DFT results

We ran PET-OMAD-S (machine-learned potential) on tetragonal SnAg<sub>3</sub>Pt<sub>4</sub> (space group I4/mmm) (+2.4% biaxial strain parallel to (110)) and found that its volume is 16.4 Å³/atom. We ran DFT-HSE06 on tetragonal Pt<sub>7</sub>ZrCa<sub>2</sub>P<sub>3</sub> (space group I-4m2) and found that its volume is 17.2 Å³/atom. We ran PET-MAD-S 1.6 (machine-learned potential) on cubic Zn<sub>6</sub>FePtBa<sub>2</sub> (space group Fm-3m) (at p = 2 GPa) and found that its volume is 21.3 Å³/atom. We ran r2SCAN+D3(BJ) on 1T''-VTe2 (space group C2/m) (+1% biaxial strain in the (010) plane) and found that its volume is 24.6 Å³/atom. When rhombohedral AlNi<sub>2</sub>PtSc<sub>4</sub> (space group R-3m) (-0.5% biaxial strain parallel to (0001)) is calculated with DFT-PBEsol, the volume is 16.7 Å³/atom. We ran DFT-r2SCAN on orthorhombic FeMn (space group Cmmm) (remark: doubtful) and found that its volume is 13.5 Å³/atom. When orthorhombic Zr<sub>2</sub>SeS (space group Ama2) is calculated with DFT-PBEsol, the volume is 18.5 Å³/atom. We ran vdW-DF3-opt2 on trigonal Sn<sub>3</sub>MoS<sub>7</sub>Te (space group P3m1) and found that its volume is 22.6 Å³/atom. We ran DFT-r2SCAN on rhombohedral TaHfC<sub>2</sub> (space group R-3m) (-2% biaxial strain parallel to (10-10)) and found that its volume is 11.4 Å³/atom. When hexagonal Sc<sub>2</sub>MgGeO<sub>6</sub> (space group P-6m2) is calculated with DFT-HSE06, the volume is 11.1 Å³/atom. We ran rMS-RPBEl on trigonal HfMg<sub>4</sub>SiO<sub>8</sub> (space group P3m1) and found that its volume is 11.8 Å³/atom. We ran DFT-r2SCAN on YAlGeO5 (space group Pbam) and found that its volume is 10.6 Å³/atom. We ran rev-vdW-DF2 on trigonal ReTiTe<sub>4</sub> (space group P-3m1) and found that its volume is 26.4 Å³/atom. When CuCr2S4 (space group I41/amd) is calculated with DFT-PBEsol, the volume is 16.2 Å³/atom. In experiments on CuCr2S4 (Fd-3m), the volume is 16.88 Å³/atom (diffraction). When NbS2 (space group R-3m) (-1% uniaxial strain along [11-20]) is calculated with HSE06+D3(BJ), the volume is 18.3 Å³/atom. We ran MACE-MPA-0+D3(BJ) (machine-learned potential) on BaAg2SiO3Se (space group Cmm2) (remark: doubtful: it relaxed to a cell whose proportions differ from the given one's by over 8%) and found that its volume is 17.5 Å³/atom. When tetragonal Sn<sub>4</sub>SSe<sub>3</sub> (space group P4/mmm) is calculated with PET-OMAD-S (machine-learned potential), the volume is 25.7 Å³/atom. When tetragonal AgCsBr<sub>2</sub>I (space group I4/mmm) is calculated with PBEsol+D3(BJ) (remark: doubtful), the volume is 31.5 Å³/atom. We ran DFT-PBEsol on monoclinic CaSrN<sub>4</sub> (space group C2) (at p = 6 GPa) and found that its volume is 12.7 Å³/atom. When orthorhombic C<sub>2</sub>Cl<sub>4</sub>N<sub>3</sub>P (space group Cmcm) (-1.5% biaxial strain parallel to (010)) is calculated with r2SCAN+D4, the volume is 19.0 Å³/atom. We ran PET-MAD-S 1.6 (machine-learned potential) on orthorhombic Nb<sub>5</sub>Sb (space group Cmmm) and found that its volume is 18.5 Å³/atom. When monoclinic MgCaO<sub>4</sub> (space group P2<sub>1</sub>/c) is calculated with MACE-MPA-0 (machine-learned potential), the volume is 11.6 Å³/atom. When A15 Cr3Pt (space group Pm-3n) (+1.5% biaxial strain in the (111) plane) is calculated with PET-OMat-S (machine-learned potential), the volume is 13.5 Å³/atom. In the lab, unstrained Cr3Pt (Pm-3n) shows a volume of 13.08 Å³/atom (diffraction). We ran DFT-HSE06 on NaTbS2 (space group R-3m) and found that its volume is 23.0 Å³/atom.